Calculated properties

Compound  Symmetry  System  Theory  Remark  Result  experiment
orthorhombic Pt<sub>7</sub>Sc<sub>4</sub>Si<sub>2</sub>  Pbam, No. 55  (0 1 0) surface plane  DFT (r2SCAN)  -  surface energy 1.75 J/m²  -
Rb5Au2Bi  I4/mcm  -  DFT (r2SCAN)  -  calculated band gap 0.12 eV  -
hexagonal InMgSc  P-62m, No. 189  (10-10) surface plane  DFT (r2SCAN)  -  surface energy 1.14 J/m²  -
tetragonal AgNaF<sub>4</sub>  I4/mcm, No. 140  -  DFT (r2SCAN)  -  calculated density 4.37 g/cc; ΔE vs. competing phases -87 meV/atom; atomization energy per atom 3.12 eV/atom  density = 4.23 g/cm³ (KBrF4 type, powder, X-ray density)
tetragonal Ni<sub>3</sub>La<sub>2</sub>Sb<sub>4</sub>  P-4m2, No. 115  -  the RPA on the bulk modulus (on r²SCAN's orbitals)  -  RPA bulk modulus 97 GPa  -
TiPt2  Immm  -  DFT (r2SCAN)  -  calculated density 15.90 g/cc; ΔE vs. competing phases 43 meV/atom; atomization energy per atom 6.27 eV/atom; density of states at the Fermi energy 0.56 per eV per atom  -
tetragonal GaInCu<sub>2</sub>Te<sub>4</sub>  I-4, No. 82  -  hybrid DFT (HSE06)  -  calculated minimum vertical gap between the valence and conduction bands 1.22 eV  GaInCu2Te4 (alloy, I-42d): band gap = 1.27 eV (film, optical absorption)
orthorhombic Ga<sub>2</sub>TaHf<sub>3</sub>  Fmm2, No. 42  -  DFT (r2SCAN)  -  G 88.7 GPa; Young's modulus E 221 GPa  -
monoclinic NbMg<sub>2</sub>N<sub>3</sub>  P2<sub>1</sub>/c, No. 14  -  DFT (r2SCAN)  -  calculated density 4.83 g/cc; ΔE vs. competing phases 11 meV/atom; atomization energy per atom 5.27 eV/atom  -
trigonal Al<sub>4</sub>HfC<sub>4</sub>  P-3m1, No. 164  -  DFT (r2SCAN)  -  calculated density 5.28 g/cc; ΔE vs. competing phases 15 meV/atom; atomization energy per atom 6.09 eV/atom; density of states at the Fermi energy 0.03 per eV per atom  -
hexagonal Bi<sub>5</sub>TlTi<sub>3</sub>  P6/mmm, No. 191  -  r²SCAN+rVV10  the crystal is unstable  energy released on F<sub>2</sub> uptake 9.73 eV per molecule  -
tetragonal AlNdGe  I4<sub>1</sub>md, No. 109  -  DFT (r2SCAN)  -  calculated density 6.06 g/cc; ΔE vs. competing phases -62 meV/atom; density of states at the Fermi energy 0.06 per eV per atom  -
tetragonal Al<sub>2</sub>Ag<sub>2</sub>Dy  P4/nmm, No. 129  -  DFT (r2SCAN)  -  bulk modulus K 93 GPa  -
rhombohedral Co<sub>2</sub>Fe<sub>2</sub>Ge  R-3m, No. 166  -  DFT (r2SCAN)  -  calculated density 8.73 g/cc; ΔE vs. competing phases 11 meV/atom; atomization energy per atom 4.70 eV/atom; density of states at the Fermi energy 0.28 per eV per atom  -
monoclinic CdSbP  C2, No. 5  (1 3 0) surface plane  r²SCAN+rVV10  may be polar  surface energy 0.63 J/m²  -
orthorhombic Ga<sub>3</sub>FeV<sub>12</sub>  Pmmm, No. 47  -  DFT (r2SCAN)  -  formation energy from the elements -0.20 eV/atom  -
tetragonal AGGS  I-4, No. 82  no spin  DFT (r2SCAN)  -  bulk modulus K 40 GPa  -
trigonal WTiP<sub>2</sub>  P-3m1, No. 164  reaction: anode_Li  the RPA on a reaction (on r²SCAN's orbitals, with some energies from r²SCAN)  from its rivals  V<sub>avg</sub> (RPA, vs. Li, lower cutoff 0.05 V) 0.66 V  -
monoclinic Al<sub>22</sub>Mg<sub>7</sub>O<sub>40</sub>  Cm, No. 8  -  diffusion Monte Carlo on cohesion (with LDA's fixed nodes, against r²SCAN)  -  DMC correction to E<sub>coh</sub> -0.06 eV/atom  -
Ag3NiF6  P21/c  (111) surface  DFT (r2SCAN)  -  surface energy 0.47 J/m²  -
orthorhombic NiLaGe<sub>3</sub>  Cmmm, No. 65  -  DFT (r2SCAN)  -  calculated density 7.12 g/cc; ΔE vs. competing phases 18 meV/atom; atomization energy per atom 4.67 eV/atom; density of states at the Fermi energy 0.29 per eV per atom  -
L12 Co<sub>3</sub>Ta  -  -  the RPA on formation and cohesion (on r²SCAN's orbitals)  -  RPA formation energy -0.16 eV/atom; atomisation energy per atom within the random phase approximation (RPA) 5.35 eV/atom  -
HfCo2B2  I4/mmm  -  DFT (r2SCAN)  -  volume 10.0 Å³/atom  -
neodymium nickel antimonide (Nd2NiSb2)  P63mc, #186  -  r²SCAN+rVV10  4f moments left out  magnetization M 0.00 μ_B/atom  -